{"formula": "chalcopyrite-type zinc tin diphosphide", "xc": "SCAN", "compression modulus [GPa]": 74, "experimental value": "bulk modulus = 69.4 GPa (chalcopyrite, 298 K)"}
{"formula": "silver metaantimonate (AgSbO3)", "sg": "Fd-3m, cubic", "xc": "SCAN", "lattice parameter a [Å]": 10.280, "experimental value": "a = 10.27 Å (powder X-ray diffraction)"}
{"formula": "B2 RhGa", "sg": "Pm-3m, cubic", "xc": "PET-OMATPES (a learned potential that was trained on r2SCAN), at its own relaxed structure and not DFT's", "formation energy [eV atom⁻¹]": -0.72, "experimental value": "formation enthalpy = -146 kJ/mol (give or take 0.024, by direct synthesis calorimetry)"}
{"formula": "chalcopyrite ZnSnAs2", "sg": "I-42d", "xc": "rev-vdW-DF2", "lattice parameter a [Å]": 5.899, "c [Å]": 11.855, "experimental value": "a = 5.852, c = 11.705 Å (tetragonal)"}
{"formula": "Fe2 Mo3 O8", "sg": "P63mc, hexagonal", "xc": "revTPSS", "calculated energy gap [eV]": 0.00, "experimental value": "band gap = 1.0 eV (polar hexagonal A2Mo3O8 (kamiokite type), single crystal, optical transmittance)"}
{"formula": "Na5Al3F14", "sg": "P4/mnc", "xc": "HSE06", "cell volume per atom [Å3/atom]": 11.8, "experimental value": "volume = 11.63 Å³/atom (diffraction)"}
{"formula": "kesterite CZGeSe", "xc": "vdW-DF-cx", "lattice parameter a [Å]": 5.597, "c [Å]": 11.100, "experimental value": "a = 5.61 Å (X-ray diffraction)"}
{"formula": "Al1 La1", "sg": "Cmcm, orthorhombic", "xc": "r2SCAN0", "lattice parameter a [Å]": 9.439, "lattice parameter b [Å]": 7.816, "c [Å]": 5.776}